HfO2 (Pca21) / GGA-PBEsol / V/N 10.9 Å^3/atom; vs measured: HfO2 (P21/c): volume 11.53 Å³/atom (diffraction)
I2P2SbTa (P-6m2) / DFT-LDA / V/N 25.9 Å^3/atom
δ-HfN, at 10 GPa / DFT-LDA / V/N 10.8 Å^3/atom; vs measured: HfN (Fm-3m) at ambient pressure: volume 11.53 Å³/atom (diffraction)
ordered Si0.25Ge0.75 (P-6m2), -1% [1-100] uniaxial strain / Tersoff (force field) / V/N 21.8 Å^3/atom
ordered Sc0.4In0.2Al0.4N (Imm2), Imm2-ordered, unlike-pair fraction 37% / GGA-PBEsol / V/N 10.4 Å^3/atom
B2Cd2O5 (P-1), (010) plane strained biaxially by +0.5% / GGA-PBE / V/N 12.3 Å^3/atom; vs measured: unstrained B2Cd2O5 (P-1): volume 11.68 Å³/atom (293 K, diffraction)
monoclinic N3Na / rev-vdW-DF2 / V/N 14.1 Å^3/atom
ordered GaP0.75Sb0.25 (Cm) / r²SCAN / V/N 22.2 Å^3/atom
AlBa2NbO6 (P4/mmm) / GGA-PBEsol / V/N 12.7 Å^3/atom
InLiO2 (R-3m) / GGA-PBEsol / V/N 10.9 Å^3/atom
Co4InBi (P-6m2), at 3 GPa / PET-OMat-S (machine-learned potential) / V/N 14.3 Å^3/atom
In2P2Pb (Cmcm), +1.6% [100] uniaxial strain / GGA-PBEsol / V/N 24.5 Å^3/atom
NiGe (P63/mmc) / r²SCAN / V/N 13.8 Å^3/atom; vs measured: NiGe (Pnma): volume 13.40 Å³/atom (diffraction)
ordered KCd0.5Zn0.5As (P-6m2) / GGA-PBEsol / V/N 27.8 Å^3/atom
Sc5Si8Zr3 (C2) / SevenNet-0 (machine-learned potential) / V/N 18.0 Å^3/atom
Ni3PdSi2Sn2 (Pm) / GGA-PBEsol / V/N 15.0 Å^3/atom
Al2NP (R3m) / GGA-PBE / V/N 15.3 Å^3/atom
AgHoSe2 (I4_1/amd) / MACE-MPA-0 (machine-learned potential) / V/N 24.8 Å^3/atom
Al5Ni2 (I4/mmm), -1.2% [110] uniaxial strain / EAM (force field) / V/N 13.4 Å^3/atom
AlGaNP (P-6m2) / RPBE / V/N 16.1 Å^3/atom
GeSiW (I4mm), at 12 GPa / r²SCAN / V/N 13.5 Å^3/atom
CdSSnTe (P4/mmm), at 4 GPa / PET-OMat-S (machine-learned potential) / V/N 25.3 Å^3/atom
wurtzite HgS, wurtzite-type initial configuration / r²SCAN+D3(BJ) / V/N 25.8 Å^3/atom; vs measured: HgS (F-43m): volume 25.05 Å³/atom (diffraction)
L10 AgAu, +2% [100] uniaxial strain / GGA-PBE / V/N 18.0 Å^3/atom